DFT results

Crystal & Symmetry & System & Functional & Remark & Result & experimental value \\
\hline
BeAl$_2$SiN$_4$ & No. 7 & - & the study of doping limits (r2SCAN, against HSE06's band edges) & - & p-type dopability limit above the valence band edge 2.26 eV; E$_C$ − E$_F$ at the n-type doping limit 2.03 eV & - \\
K$_3$Al$_2$H$_6$F$_3$ & No. 176 & - & r2SCAN+rVV10 & - & magnetic moment per atom 0.0 μB/atom & - \\
Nb4CoGa & P4/mcc & (112) surface, no spin & r2SCAN & - & specific surface energy 2.5 J m-2 & - \\
CoPd & No. 164 & - & r2SCAN & - & modulus of rigidity 74 GPa; modulus of elasticity in tension 196 GPa & - \\
Co$_2$HfTe$_2$ & No. 164 & - & r2SCAN & - & ρ 8.08 g cm⁻³; cohesive energy 4.37 eV per atom; N(E$_F$) 0.351 per eV per atom & - \\
MnHfO3 & R3c & (11-26) surface & r2SCAN+U & - & specific surface energy 1.6 J m-2 & - \\
LiSrYMg$_3$N$_4$ & No. 156 & - & r2SCAN & - & modulus of rigidity 81 GPa; modulus of elasticity in tension 197 GPa & - \\
(001)-oriented Mn$_3$N surface & No. 129 & - & r2SCAN & on (001), next to Mn & kinetic barrier to dissociative adsorption of H$_2$O gas with the r2SCAN meta-GGA 1.22 eV; energy barrier for H$_2$O dissociation from the molecularly adsorbed state (r²SCAN) 1.68 eV; energy of the H$_2$O dissociation transition state with the r2SCAN functional 1.22 eV; adsorption energy ΔE$_{ads}$ of H$_2$O dissociated into neighboring fragments, calculated with r2SCAN 0.84 eV & - \\
(142)-oriented Mn$_3$Fe$_9$Si$_4$ surface & No. 38 & - & r2SCAN & - & specific surface energy 1.7 J m-2 & - \\
Cu$_3$Be$_3$AlSiTe$_8$ & No. 81 & - & r2SCAN+rVV10 & - & magnetic moment per atom 0.0 μB/atom & - \\
ferrous orthosilicate spinel & - & - & HSE06 & - & cell volume per atom 10 Å³ per atom & volume 9.98 Å³/atom (296 K, diffraction) \\
ZnGa$_3$ON$_3$ & No. 1 & - & HSE06 & - & calculated band gap 2.6 eV & - \\
alpha-silver gallate & No. 166 & Zn atom occupying a Ga lattice site & the study of a defect (r2SCAN, against HSE06's band edges) & - & ΔH$_f$ of the defect at E$_F$ = E$_{VBM}$ + E$_g$/2 in its most favorable growth limit 1.15 eV & - \\
wurtzite MgTe & P63mc & - & r2SCAN+rVV10 & - & area-averaged γ of the equilibrium crystal shape (ECS) 0.49 J m-2; ECS flatness 1; 5 nm particle formation energy -0.898 eV per atom & - \\
NbN (niobium mononitride) & No. 189 & (10$\bar{1}$1) slab, sites: 2 & RPA, on RPBE's structures & - & RPA adsorption energy of CO -1.07 eV & - \\
K$_5$Pb$_3$AuI$_{12}$ & No. 6 & - & r2SCAN & - & ρ 4.16 g cm⁻³; formation energy ΔE$_{cp}$ relative to the most competing phases 33 meV atom⁻¹; cohesive energy 2.61 eV per atom & - \\